DFT results

LaH2Cl (R-3m), sheet, 1 layer by r²SCAN+D3(BJ) => hole conductivity effective mass (directional harmonic mean) 0.345 m_0
Pt2TaSi3 (Pmc21) by DFT-r2SCAN => density of electronic states g(E) within roughly 0.4 eV on either side of the Fermi level 0.280 states/eV per atom
Sc2PtPd, (110) film, about 9 Å thick, with Ni for the outermost Pd by DFT-HSE06 => density of electronic states g(E) within roughly 0.2 eV on either side of the Fermi level 0.440 states/eV per atom
Zr5S8 (R-3m), neutral S vacancy (3-fold site), 26-atom cell, Zr-rich by DFT-HSE06 (remark: doubtful: it includes the strain energy of another functional's geometry) => formation enthalpy 1.18 eV
Sr2Cu (I4/mmm) by PET-OMAD-S (machine-learned potential) => cell volume per atom 33.3 A^3/atom
spinel Al2ZnSe4 by B3PW91 => cell volume per atom 21.3 A^3/atom [experiment: Al2ZnSe4 (I-4): volume = 23.58 Å³/atom (diffraction)]
Sc3As2S, (10-10)-oriented film, parent-cubic {211} orientation, thickness of about 10 Å, with replacement of the outermost scandium by indium by EV93 => density of electronic states g(E) within roughly 0.2 eV on either side of the Fermi level 0.178 states/eV per atom
Pd2Pt5Y (Pbam), copper-for-palladium substitution, 1/8 substitution by DFT-r2SCAN => energy of substitution 0.01 eV
CoCuSn4, (11-20) film, about 9 Å thick ({110} on the underlying cubic axes), with Ag for the outermost Sn by DFT-PBEsol => work function φ 4.37 eV
Ti2Co4Al3 (P-3m1), neutral Co vacancy (8-fold site), 36-atom cell, from the pure elements by DFT-PBEsol => formation enthalpy 0.90 eV
Nb2TiZrN4 (P3m1), (11-20) slab, 7.5 Å thick layer by MS-B86bl => work function φ 3.59 eV
CoMn3Se4 (P-43m) by DFT-PBEsol (remark: not the ground state; doubtful) => mass density 4.923 g/cm3, average nearest-neighbor distance 2.393 Å, unit-cell parameter a 5.667 Å, mean Mn–neighbor distance (4 nearest neighbors) 2.428 Å
Pd6La2B (P-3m1) by DFT-r2SCAN => E_form -0.73 eV per atom
Ag4Ca3BaSe2Te2F4 (I4mm) by HSE12 (remark: doubtful: it includes the strain energy of another functional's geometry) => ΔE_mix vs. P4mm Ba2Ag2SeTeF2 and P4mm Ca2Ag2SeTeF2 8.466 meV/atom
YSb4Te7 (P-3m1), neutral Sb interstitial, 36-atom cell by r²SCAN+D3(BJ) => greatest distance moved by any host atom 1.680 Å
AgZnGa (P3m1) by DFT-PBEsol => unit-cell parameter a 2.904 Å, lattice constant c 6.537 Å, mass density 8.454 g/cm3, average nearest-neighbor distance 2.725 Å, mean Ga–neighbor distance (12 nearest neighbors) 2.834 Å
Ta2Si (I4/mcm), magnesium-for-silicon substitution, 25% Mg-doped by r²SCAN+SOC => density of electronic states g(E) within roughly 0.4 eV on either side of the Fermi level 0.553 states/eV per atom
AlZn3Zr4 (P4/mmm), (110) slab, 6.5 Å thick layer by optPBE-vdW => work function φ 3.96 eV
Ni4Pt4Mg (I4/mmm) by DFT-r2SCAN => net magnetic moment μ 0.44 μB per atom
SiO2 (Cmc21), neutral argon interstitial, 24-atom cell, O-rich growth conditions by MACE-MPA-0 (machine-learned potential) => formation enthalpy 0.62 eV
Ga2Co3Mn (Cmmm), (010) slab, 17.8 Å thick layer by SevenNet-0 (machine-learned potential) => surface energy 1.28 J/m^2
Mn2Ni4Zn3 (C2/m), (001) surface, 14.7 Å film by DFT-PBEsol => work function φ 4.36 eV
C40 CrSi2, palladium-for-silicon substitution, 1/18 substitution by DFT-PBEsol => calculated widest DOS gap near the Fermi level EF 0.235 eV, calculated HOMO-LUMO gap 0.000 eV [experiment: undoped CrSi2 (P6222): band gap = 0.35 eV]
Au3AgPd2Cr2 (Fmmm) by DFT-r2SCAN => E_form -0.12 eV per atom